Co₂Pt, (001)-oriented film, around 11 angstroms thick, outermost cobalt swapped out for nickel
functional: HSE06
calculated VBM–CBM gap: 0.00 eV

Ag₂AlSc₂ (space group Cmmm), (110) surface, thickness t = 8.4 Å
functional: r²SCAN
E_vac − E_F: 3.26 eV

AlBNP (space group Pmc2₁)
functional: HSE06
calculated maximum gap around the Fermi energy: 1.587 eV
calculated energy separation between the highest filled and lowest empty states: 1.587 eV

Ni5AlSe2 (space group I4/mmm)
functional: PET-OMat-S (machine-learned potential)
remark: doubtful: it includes the strain energy of another functional's geometry
formation energy from the elements: -0.40 eV atom⁻¹

AgCd2GaS2Se2 (space group Pm), neutral Cd vacancy (site 2 of 2), 32-atom cell, from the pure elements
functional: PBEsol
ΔE_f: 1.90 eV

CaHgAs (space group C2/m)
functional: PBEsol
lattice parameter a: 10.23 Å
unit-cell parameter b: 4.320 Å
c: 6.877 Å
crystal density: 7.019 g/cm3
mean nearest-neighbour distance: 2.784 Å
average distance from Ca to its 9 nearest neighbors: 3.170 Å

Bi₂InTe₄ (space group R3̄m), 2D sheet, layer count 1
functional: HISS
DOS near E_F (about ±0.2 eV): 0.410 states/eV per atom

AgNi₂Sc (space group P4/mmm), Hf replacing Sc, 1-in-8 replacement
functional: HSE06
remark: doubtful: it includes the strain energy of another functional's geometry
substitutional energy: 0.74 eV

In₅Se (space group Cm)
functional: r²SCAN
DOS near E_F (about ±0.2 eV): 0.364 states/eV per atom

1T-PdSe2 (space group P-3m1), sheet, 3 layers
functional: HSEsol
calculated VBM–CBM gap: 0.00 eV
observed: PdSe2 (puckered pentagonal layered, Pbca): optical gap = 0.9 eV (few layers, film, 5 layers, 300 K, optical absorption)

CoMn₂Ni₈Pt (space group P2/m), Al replacing Ni (site 2 of 5), 12.5% Al-doped
functional: HISS
remark: doubtful: the cell isn't fully relaxed
DOS near E_F (about ±0.4 eV): 0.279 states/eV per atom
spin polarization near the Fermi level: -22.26 %
total spin magnetic moment of the cell: 16.81 μ_B
maximum atom-resolved spin moment: 4.279 μ_B

ordered Mg₀.₅Cd₀.₂₅Hg₀.₂₅Te (space group Amm2), Bi replacing Te (next to 1 Cd, 1 Hg and 2 Mg), 1-in-16 replacement
functional: rVV10
remark: doubtful: it includes the strain energy of another functional's geometry
substitutional energy: 1.96 eV

CSc₅ (space group R3̄m), P replacing C, 1-in-4 replacement
functional: MACE-MPA-0 (machine-learned potential)
substitutional energy: -0.77 eV

CuInPd₆ (space group P4/mmm), Zn replacing Pd (next to 2 Cu, 2 In and 8 Pd), 1-in-24 replacement
functional: HSE06
substitutional energy: -1.24 eV

K₂O₅S₂ (space group P2₁/m), (010) surface, thickness t = 12.3 Å
functional: HSE06
mean nearest-neighbour distance: 1.748 Å
vertical distance between the film's topmost and bottommost nuclei: 11.58 Å
minimum nearest-neighbour distance: 1.457 Å

Au₂GaSb (space group I4̄2d), (110) surface, thickness t = 11.2 Å
functional: HSE06
DOS near E_F (about ±0.2 eV): 0.326 states/eV per atom

Al₅Pt₁₁ (space group P2/m), Ir replacing Pt (site 1 of 7), 1-in-22 replacement
functional: r2SCAN+SOC
DOS near E_F (about ±0.4 eV): 0.353 states/eV per atom

Fe₉Hf₂Sc (space group R3̄m), neutral Hf vacancy, 36-atom simulation cell
functional: r²SCAN
DOS near E_F (about ±0.4 eV): 0.643 states/eV per atom
spin polarization near the Fermi level: -42.32 %
total spin magnetic moment of the cell: 57.33 μ_B
maximum atom-resolved spin moment: 2.689 μ_B

SiTiZr, (001)-oriented film, ~7 Å thick, indexed on the ordered crystal's axes, outermost Zr replaced by Hf
functional: PBEsol+DMFT
largest local d moment surviving at long times in the paramagnet: 0.245 μ_B
largest instantaneous d-shell magnetic moment: 1.640 μ_B
mass enhancement factor: 1.144

CaNi₄Sn₂ (space group I4/mcm), Fe replacing Ni, 1-in-16 replacement
functional: HSE03
DOS near E_F (about ±0.4 eV): 0.431 states/eV per atom
spin polarization near the Fermi level: -4.80 %
maximum atom-resolved spin moment: 3.274 μ_B

Sc4PtAu2Zn (space group R-3m)
functional: HSE06
DOS near E_F (about ±0.4 eV): 0.489 states/eV per atom

CoNi2Ga6 (space group P-3m1), neutral Ni vacancy, 36-atom cell, from the pure elements
functional: HSE06
remark: doubtful: it includes the strain energy of another functional's geometry
ΔE_f: 1.06 eV

BaCeN₂ (space group P6₃/mmc), (112̄0) surface, thickness t = 7.3 Å
functional: HISS
calculated smallest valence-to-conduction band gap at the same k-point: 1.534 eV

ClScSe, neutral Se vacancy in a sheet, 36-atom simulation cell
functional: HSE12
remark: doubtful
EA: 4.22 eV

RhScZn₄ (space group F4̄3m), neutral Rh vacancy, 24-atom simulation cell
functional: PBEsol
remark: doubtful
total spin magnetic moment of the cell: 0.938 μ_B

TbPtP (space group P-6m2), (11-20) surface, 4.1 Å film
functional: PBEsol
magnetic moment per atom: 1.94 μ_B/atom

CoNi₂, (001)-oriented film, around 10 angstroms thick, outermost nickel swapped out for platinum
functional: HSE03
magnetic moment per atom: 1.17 μ_B/atom

Na₂O₂Sr (space group P3̄m1), La replacing Sr, 1-in-6 replacement
functional: HSE06
calculated maximum gap around the Fermi energy: 3.482 eV
calculated energy separation between the highest filled and lowest empty states: 0.000 eV

As₂Mo (space group Cmc2₁), (100) surface, thickness t = 9.7 Å
functional: PET-OMat-S (machine-learned potential)
surface energy σ: 1.57 J m⁻²

PbS₂Sn, (101̄0)-oriented film, ~8 Å slab cut parallel to the {211} planes of the cubic parent structure
functional: HSE06
ionization energy: 4.60 eV

CGe₃Si₂ (space group I4̄m2), (100) surface, H-terminated 7.4 Å slab
functional: LDA
remark: doubtful: it includes the strain energy of another functional's geometry
surface formation energy with respect to the bulk and H₂ molecules: -0.275 J m⁻²

Pd₂TiZn₃ (space group P4mm), neutral Ti vacancy, 24-atom host supercell, chemical potentials taken from the elemental phases
functional: HSE06
remark: doubtful: it includes the strain energy of another functional's geometry
ΔE_f: 1.39 eV